DFT results

formula; space group; case; theory; remark; result
NaBaHfSbO₆; P2₁/m, no. 11; -; HSE06; -; volume 13.3 Å³/atom
Ni₂Pd₄Cu₃In₃(001) surface; I4/mmm, no. 139; -; the study of adsorption in the RPA (on RPBE's orbitals and structures); -; RPA energy of atop CO relative to its most stable non-atop site 0.24 eV
WReO₆; C2, no. 5; -; r2SCAN; -; volume 16.7 Å³/atom
Y₄RhSn₄; C2/m, no. 12; -; r2SCAN; -; net magnetic moment μ 0.00 Bohr magnetons per atom
Rh11PdIn20Ga4Te4; Amm2; -; r2SCAN; -; K0 102 GPa
Fe₃NiAl₄(104) surface; P4/mmm, no. 123; -; r2SCAN; -; E_vac − EF 4.71 eV
rock-salt RbBr; Fm-3m; -; r²SCAN+rVV10; -; "elongation of the Wulff polyhedron 1; Wulff shape flatness 1; area-averaged γ of the equilibrium crystal shape (ECS) 0.17 J/m²; E_form (5 nm NP) -1.918 eV per atom"
Sc₅Pt₂In₄; Pbam, no. 55; -; r2SCAN; -; "calculated density 7.80 g/cm^3; formation energy with respect to competing phases -12 meV/atom; E_coh 4.64 eV per atom; density of states at the Fermi level 0.46 per eV per atom"
indium tungstate; Ia3̄d, no. 230; -; HSE06; -; theoretical bandgap energy 5.81 eV
In8Ge6O21(BO3)(PO4); P1; -; HSE06; -; theoretical bandgap energy 3.29 eV
CaGeF6; R-3; -; an estimate of Ce³⁺'s light (PBEsol ΔSCF and a learned potential's force constants); -; "estimated Stokes shift for trivalent cerium 0.13 eV; estimated spectral width of each of the two luminescence bands of trivalent cerium at 300 K 152 meV"
Sr15Cu32MgO32; P-4m2; -; B3LYP; -; volume 15.3 Å³/atom
HgWSe₂; P6₃/mmc, no. 194; -; r²SCAN+rVV10; -; volume 22.5 Å³/atom
thallium indium diselenide; R3̄m, no. 166; neutral In vacancy; r2SCAN; -; change in total supercell magnetisation on introducing a vacancy 0.00 μ_B
ErCuOS; R3̄m, no. 166; -; r2SCAN; -; optical dielectric constant calculated with r2SCAN 6.25
NaMg₅Cr₄Si₅O₂₀(AsO₄); I4̄c2, no. 120; -; r²SCAN+U; -; "calculated density 3.94 g/cm^3; formation energy with respect to competing phases 53 meV/atom"
NaRh3O6; Pmm2; -; r2SCAN; the magnetic order is undecided; "site magnetic moment (max.) 0.21 μ_B; magnetisation μ0M 0.00 T; absolute spin polarisation at the Fermi level 0.00 %; E(lowest non-FM order) − E(FM) 0.0 meV per magnetic atom"
BaSrCaH₄F₂; I4mm, no. 107; -; r2SCAN; -; E_f -1.79 eV per atom
Sn(NO₃)₄; P2₁/c, no. 14; -; r²SCAN+rVV10; -; volume 12.5 Å³/atom
CsSrCaLaMg₈Al₈N₁₆; I4̄, no. 82; -; r2SCAN; -; "calculated density 3.81 g/cm^3; formation energy with respect to competing phases 12 meV/atom; E_coh 4.79 eV per atom"
Li₃CuGaAl₃Ge₈N₁₆; P1, no. 1; -; r2SCAN; -; volume 10.9 Å³/atom
Ga₁₆Al₁₅Si₂As₃₁; P1, no. 1; -; derived from HSE06, and from the study of doping limits (r²SCAN, against HSE06's band edges); -; separation of the n-type and p-type Fermi-level pinning energies 0.46 eV
alpha-Fe₂O(PO₄); -; -; r²SCAN+U; -; "rigidity modulus 52 GPa; tensile modulus 138 GPa"
ZrNiGe(201) surface; Pnma, no. 62; no spin; r2SCAN; -; surface energy 2.12 J/m²